Simulation summary

hybrid DFT (HSE06) predicts that trigonal Cu2PtBr6 (copper platinum bromide) [No. 162] has a calculated smallest direct band-gap energy Eg,dir of 1.03 eV.
PBE0 gives monoclinic CsWO3F [No. 8] a calculated smallest direct band-gap energy Eg,dir of 5.22 eV and a ρ of 6.27 g/cc.
hybrid DFT (HSE06) gives tetragonal KBa4Bi3O (potassium barium bismuth oxide) [No. 140] a calculated smallest direct band-gap energy Eg,dir of 1.43 eV.
r2SCAN+rVV10 gives orthorhombic CaHSeI [No. 62] a calculated smallest direct band-gap energy Eg,dir of 4.01 eV.
hybrid DFT (HSE06) gives cubic RbGeBr3 [No. 221] a calculated smallest direct band-gap energy Eg,dir of 0.89 eV.
hybrid DFT (HSE06) predicts that orthorhombic Ba2BiBrCl6 [No. 71] has a calculated smallest direct band-gap energy Eg,dir of 3.33 eV.
DFT (r2SCAN) gives KBeSb [P-6m2] a calculated smallest direct band-gap energy Eg,dir of 1.56 eV.
hybrid DFT (HSE06) gives CsPbI3 [P63/mmc] a calculated smallest direct band-gap energy Eg,dir of 3.22 eV.
hybrid DFT (HSE06) gives tetragonal CaCdO2 (calcium cadmium oxide) [No. 141] a calculated smallest direct band-gap energy Eg,dir of 3.52 eV and a ρ of 5.73 g/cc. Measurements on Cd0.5Ca0.5O (alloy, Fm-3m) find an optical gap of 2.83 eV.
hybrid DFT (HSE06) gives rhombohedral AuScO2 (gold scandium oxide) [No. 166] a calculated smallest direct band-gap energy Eg,dir of 2.95 eV, a calculated SOC-corrected band gap of 2.69 eV, a ρ of 8.23 g/cc and an E_hull (compound itself excluded from the hull) of 18 meV atom⁻¹.
hybrid DFT (HSE06) predicts that wurtzite BN has a calculated smallest direct band-gap energy Eg,dir of 9.95 eV. Experimentally, BN (hexagonal (h-BN), P63/mmc) has a smallest direct gap of 6.4 eV (film, 300 K, photocurrent spectroscopy).
hybrid DFT (HSE06) predicts that trigonal AgRh(CO3)2 [No. 163] has a calculated smallest direct band-gap energy Eg,dir of 3.49 eV.
hybrid DFT (HSE06) predicts that orthorhombic Si2SeCl2 [No. 63] has a calculated smallest direct band-gap energy Eg,dir of 1.40 eV.
hybrid DFT (HSE06) predicts that orthorhombic RbTlF4 (rubidium thallium fluoride) [No. 57] has a calculated smallest direct band-gap energy Eg,dir of 4.64 eV and a calculated SOC-corrected band gap of 4.52 eV.
DFT (PBEsol) predicts that trigonal RbTaO2(OH)2 [No. 157] has a calculated smallest direct band-gap energy Eg,dir of 3.66 eV.
hybrid DFT (HSE06) gives orthorhombic KYBeSe3 (potassium yttrium beryllium selenide) [No. 63] a calculated smallest direct band-gap energy Eg,dir of 3.04 eV.
optB86b-vdW gives orthorhombic Sb(NH2)S [No. 71] a calculated smallest direct band-gap energy Eg,dir of 0.42 eV.
hybrid DFT (HSE06) predicts that cubic BaSi2Se5 [No. 227] has a calculated smallest direct band-gap energy Eg,dir of 2.90 eV.
hybrid DFT (HSE06) gives trigonal LiZnNb3O9 (lithium zinc niobium oxide) [No. 158] a calculated smallest direct band-gap energy Eg,dir of 4.62 eV.
hybrid DFT (HSE06) gives tetragonal LiHfON [No. 123] a calculated smallest direct band-gap energy Eg,dir of 0.75 eV, a calculated SOC-corrected band gap of 0.64 eV, a ρ of 8.74 g/cc and an E_hull (compound itself excluded from the hull) of 45 meV atom⁻¹.
hybrid DFT (HSE06) predicts that tetragonal Pb2OF2 [No. 137] has a calculated smallest direct band-gap energy Eg,dir of 4.09 eV.
hybrid DFT (HSE06) gives spinel ZnGa2O4 [No. 227] a calculated smallest direct band-gap energy Eg,dir of 4.67 eV.
hybrid DFT (HSE06) predicts that monoclinic Hg2MoTe2O8 [No. 15] has a calculated smallest direct band-gap energy Eg,dir of 4.20 eV, a calculated SOC-corrected band gap of 4.03 eV, a ρ of 4.55 g/cc and an E_hull (compound itself excluded from the hull) of 22 meV atom⁻¹.
r2SCAN+rVV10 predicts that monoclinic SnO(SO4) [No. 15] has a calculated smallest direct band-gap energy Eg,dir of 3.81 eV.
hybrid DFT (HSE06) predicts that rhombohedral K2MoO3(TeO3) [No. 160] has a calculated smallest direct band-gap energy Eg,dir of 4.08 eV and a calculated SOC-corrected band gap of 3.45 eV.
hybrid DFT (HSE06) gives rhombohedral MgAl2As2 (magnesium aluminum arsenide) [No. 166] a calculated smallest direct band-gap energy Eg,dir of 2.04 eV.
hybrid DFT (HSE06) gives tetragonal KCrThS4 (potassium chromium thorium sulfide) [No. 107] a calculated smallest direct band-gap energy Eg,dir of 1.62 eV.
hybrid DFT (HSE06) predicts that hexagonal KNbO3 (potassium niobium oxide) [No. 194] has a calculated smallest direct band-gap energy Eg,dir of 2.88 eV.
hybrid DFT (HSE06) predicts that Ba2La2ZnW2O12 [R-3] has a calculated smallest direct band-gap energy Eg,dir of 4.75 eV. Experimentally, Ba2La2ZnW2O12 (R-3) has a band gap of 3.75 eV (powder, diffuse reflectance).
hybrid DFT (HSE06) gives Cs2SnBr2Cl2 [I4/mmm] a calculated smallest direct band-gap energy Eg,dir of 2.00 eV.
hybrid DFT (HSE06) gives orthorhombic SrGaH5 (strontium gallium hydride) [No. 62] a calculated smallest direct band-gap energy Eg,dir of 4.75 eV.
hybrid DFT (HSE06) gives SrAuH [P-6m2] a calculated smallest direct band-gap energy Eg,dir of 3.15 eV.